HSE predicts that AgHf2Ti [P4/mmm] has a ΔH$_f$ of -0.01 eV atom⁻¹.

WC predicts that SrP4 [P21/c] (remark: doubtful: it includes the strain energy of another functional's geometry) has a ΔH$_f$ of -0.47 eV atom⁻¹.

PET-OMat-S+D3(BJ) (machine-learned potential) gives AlBr$_2$I [P-1] (pressure: 6 GPa) an average volume per atom of 25.9 A^3/atom.

DFT-LDA predicts that Rh$_3$Pd$_3$Zn$_3$In$_2$Ga [Cmm2] (remark: doubtful: it includes the strain energy of another functional's geometry) has a ΔH$_f$ of -0.50 eV atom⁻¹.

PET-MAD-S 1.6 (machine-learned potential) gives Al2NP [Pmn21] (+1% biaxial strain in the (001) plane) an orientation-averaged phonon thermal conductivity at room temperature of 32.95 W/mK and a mean κ$_{lat}$ of the monoisotopic crystal at room temperature of 32.95 W/mK.

r²SCAN gives wurtz-stannite MgCu$_2$SiS$_4$ (biaxial ε$_∥$ = +0.5%, (001) plane) an a-axis length of 7.581 Å, a b-axis lattice constant of 6.438 Å, a lattice constant c of 6.148 Å, a density ρ of 3.406 g/cm³, a ⟨d$_{NN}$⟩ of 2.218 Å and a shortest bond length from Cu to its first coordination sphere of 2.290 Å. Measurements on MgCu2SiS4 (Pmn21) find a = 7.563, b = 6.448, c = 6.179 Å (single crystal, single-crystal X-ray diffraction, on the paper's own axes). Measurements on unstrained MgCu2SiS4 (orthorhombic, Pmn21) find a density of 3.392 g/cm³ (from X-ray cell).

r²SCAN gives Cs$_2$ZrF$_6$ [P-3m1] (remark: without LO-TO splitting) a highest phonon wavenumber at q = 0 (without LO–TO splitting) of 569 cm-1.

HSE predicts that ScPS [P4/nmm] has a ΔH$_f$ of -1.54 eV atom⁻¹.

GGA-PBEsol gives Ca$_2$MgS$_3$ [P-3m1] a Debye temperature (elastic) of 478.1 K.

GGA-PBEsol gives RbLiMgS2 [I-4m2] a ΔH$_f$ of -1.39 eV atom⁻¹.

DFT-LDA gives Rh$_3$PtAl$_4$ [Pmmm] an average volume per atom of 13.2 A^3/atom.

HSE gives PtPdAgMg [Pmmm] an average volume per atom of 15.9 A^3/atom.

PET-OMAD-S (machine-learned potential) predicts that BaPt$_3$O$_6$ [Cmmm] has a bulk modulus K of 185 GPa.

BLYP gives GaSnIO$_6$ [P312] an average volume per atom of 14.5 A^3/atom.

GGA-PBEsol predicts that YPt$_6$B$_2$ [P6/mmm] has a frequency of the lowest Γ-point optical mode (negative values denote imaginary frequencies) of 75.24 cm-1, an ab-plane electron-phonon resistivity at room temperature of 9.381 uOhm cm, a phonon-limited resistivity along the c axis at room temperature of 6.755 uOhm cm, an electron-phonon coupling constant λ of 0.227 and an electronic mean free path ℓ at room temperature of 16.48 nm.

revTPSS gives CsRb2SbF6 [R3] (remark: doubtful: it includes the strain energy of another functional's geometry) a ΔH$_f$ of -2.61 eV atom⁻¹.

r²SCAN gives Dy$_2$O$_2$Se [P-3m1] a ΔH$_f$ of -3.24 eV atom⁻¹.

GFN1-xTB (tight binding) predicts that In$_5$Ga$_2$As$_7$ [R3m] has an average volume per atom of 26.4 A^3/atom.

r²SCAN+D4 predicts that Ga$_3$B$_4$P$_7$ [I-4m2] has an average volume per atom of 14.9 A^3/atom.

HISS gives Nb$_3$Ag$_2$ [Fmmm] an average volume per atom of 17.6 A^3/atom.

MS-PBEl predicts that Y3CuO6 [P2/m] (remark: doubtful) has a harmonic mean of the directional hole effective masses of 1.220 mₑ.

r²SCAN gives Ag2CdGeS4 [I-42m] (+1% uniaxial strain along [100]) a frequency of the lowest Γ-point optical mode (negative values denote imaginary frequencies) of 34.53 cm-1.

GGA-PBEsol gives Mg$_5$OSe$_4$ [Immm] a m$_e$* of 0.17 mₑ.

HSE gives ZnY$_2$ [P4/mmm] a density of states N(E) averaged over approximately E$_F$ ± 0.2 eV of 0.917 states/eV per atom.

MACE-MPA-0 (machine-learned potential) predicts that MgCdZn2Se2S2 [C2] (-2.25% biaxial strain in the (001) plane) (remark: without LO-TO splitting) has a highest phonon wavenumber at q = 0 (without LO–TO splitting) of 333 cm-1.

r²SCAN predicts that Na2Ga2Se3Te [C2] has a frequency of the lowest Γ-point optical mode (negative values denote imaginary frequencies) of 50.06 cm-1.

r²SCAN predicts that Mg2InGa3O8 [R-3m] has an average volume per atom of 11.0 A^3/atom.

rMS-RPBEl gives cubic CaZrF$_6$ [Fm-3m] (biaxial ε$_∥$ = +2.4%, (001) plane) an energy relative to the unstrained structure of 7.926 meV atom⁻¹ and a mean in-plane stress (negative in compression) of 2.750 GPa.

HSE gives ordered CuSn$_{0.5}$Ge$_{0.5}$Te$_2$ [I-42m] (remark: without LO-TO splitting) a highest phonon wavenumber at q = 0 (without LO–TO splitting) of 183 cm-1.

GGA-PBEsol gives ordered Mg$_{0.8}$Zn$_{0.2}$S [I-4m2] a static dielectric constant ε$_0$ of 7.2.

r²SCAN predicts that NbRuIrMo [Pmmm] (same cell size and shape as NbRuIrCo) has a density of states N(E) averaged over approximately E$_F$ ± 0.2 eV of 0.871 states/eV per atom and a mean carrier speed at the Fermi energy of 6.181 10⁵ m/s.

r²SCAN predicts that CsK2InCl6 [R3] (+1% biaxial strain in the (0001) plane) has an average volume per atom of 34.8 A^3/atom.